* cubic Gd2O3: HSE06 calculated minimum direct energy gap 5.18 eV, calculated energy gap including spin-orbit interaction 5.12 eV; vs experiment: band gap 5.4 eV (at an unstated temperature); Gd2O3 (C2/m): optical gap 5.1 eV (roughly, at an unstated temperature, by electron energy-loss spectroscopy, on a thinned polycrystal)
* Zn2Be8Se7S3 in P2: r2SCAN+rVV10 net magnetization 0.00 μB/atom
* hexagonal ZrP in P63/mmc, interstitial H: r²SCAN single-atom hydrogen binding energy in the host -0.96 eV, change in cell volume induced by one extra hydrogen atom 1.7 Å^3, M_tot(host cell + one H atom) − M_tot(host cell) 0.00 Bohr magnetons
* Co2 Cu1 Fe9 (001) surface in P4/mmm, No. 123: r²SCAN E_surf 1.95 J m⁻²
* Be1 Te2 Zn1 (120) surface in Pmn2_1, No. 31: r²SCAN E_surf 0.29 J m⁻²
* Ge3 Na3 O14 Si2 Ta1 (001) surface in P1, No. 1: r²SCAN E_surf 0.99 J m⁻²
* Cu5Au3Te in Cmcm, (010) surface: the study of adsorption in HSE06+D4 (starting from r2SCAN's structures) hydrogen adsorption energy E_ads at the HSE06-D4 level 0.23 eV, ΔE_ads(CO) at the HSE06-D4 level -0.12 eV, ΔΔE_ads(H − CO) with the D4-corrected HSE06 hybrid functional 0.35 eV
* O16 Sn7 Ti1 in Immm, No. 71: the study of doping limits (r2SCAN, against HSE06's band edges) n-type doping limit below the CBM -1.43 eV, p-type Fermi-level pinning energy above the valence-band maximum 0.81 eV
* Hf2 O6 Ti1 in P4_2/mnm, No. 136: r2SCANh formation energy per atom -3.63 eV per atom
* Al1 Cd2 Li1 Te4 in I-4, No. 82, H_i center: r²SCAN single-atom hydrogen binding energy in the host -1.87 eV, change in cell volume induced by one extra hydrogen atom 17.6 Å^3, M_tot(host cell + one H atom) − M_tot(host cell) 1 Bohr magnetons
* Nb3Al2C2 in I4/mmm: r²SCAN formation energy per atom -0.40 eV per atom
* Hg2 I8 Mo3 in P-1, No. 2: r2SCAN+rVV10 density 6.35 g/cm³, formation energy with respect to competing phases 20 meV per atom, cohesive energy (E_coh) 2.77 eV per atom